cubic BAs (F-43m) (+1.12% shear strain between [110] and [001]) was studied in HSE06, where its calculated smallest direct gap equals 3.983 eV. When unstrained BAs (zinc blende, F-43m) is measured, the smallest direct gap is 4.12 eV (300 K, spectroscopic ellipsometry). Within r2SCAN, TiRhAg (C2/c) is found to have a lowest optical phonon at the zone centre (negative if imaginary) of 70.68 cm⁻¹. MgO2 (Pa-3) (-0.5% biaxial strain in the (001) plane) was studied in HSE06, where its calculated smallest direct gap equals 6.500 eV. In the lab, MgO2 (Pa-3) shows an optical gap of 4.41 eV (nanostructure, UV-Vis absorption). Cd3SnS2Se2 (Cmmm) was studied in r2SCAN+SOC, where its formation energy equals -0.60 eV per atom. Within SevenNet-0 (machine-learned potential), BaRhSi3 (I4mm) (remark: without LO-TO splitting) is found to have a highest zone-center phonon frequency of 310 cm⁻¹. CdZn3S3Se (R3m) was studied in r2SCAN (remark: without LO-TO splitting), where its highest zone-center phonon frequency equals 338 cm⁻¹. CsRbHOCl (P1) was studied in r2SCAN (remark: doubtful), where its shortest distance from Cl to its first shell of neighbours equals 2.878 Å and its longest distance from Cl to its first shell of neighbours equals 2.878 Å. Within PBEsol, Ni4InSn7 (P-43m) is found to have a formation energy of -0.23 eV per atom. CsRbK2ZnSb2 (R3m) was studied in HSE06, where its calculated smallest direct gap equals 1.398 eV. Within r2SCAN, K2CaMgF6 (Fm-3m) is found to have a volume of 14.7 Å³ per atom. Ta2WTiC4 (Amm2) was studied in BEEF-vdW, where its formation energy equals -0.19 eV per atom. WN2 (Fd-3m) (+3.6% biaxial strain in the (001) plane) was studied in r2SCAN, where its volume equals 26.3 Å³ per atom. Experimentally, unstrained WN2 (R-3m) has a volume of 13.18 Å³/atom (diffraction). In2BNAs2 (Cm) was studied in PBEsol, where its density of states within about 0.2 eV of the Fermi level equals 0.105 states/eV per atom, its shear modulus (Hill average) equals 41.77 GPa, its Young's modulus (Hill average) equals 108.4 GPa, its Poisson's ratio (Hill average) equals 0.297, its longitudinal speed of sound in a polycrystal equals 4.871 km/s and its transverse speed of sound in a polycrystal equals 2.617 km/s. WIrNiSi3 (Pmm2) was studied in HISS, where its calculated band gap equals 0.00 eV. Within PBEsol, TiCoZn (Cmcm) is found to have a bulk modulus of 168 GPa. Hf2TiSiC4 (P3m1) was studied in PBEsol, where its lowest optical phonon at the zone centre (negative if imaginary) equals 45.92 cm⁻¹.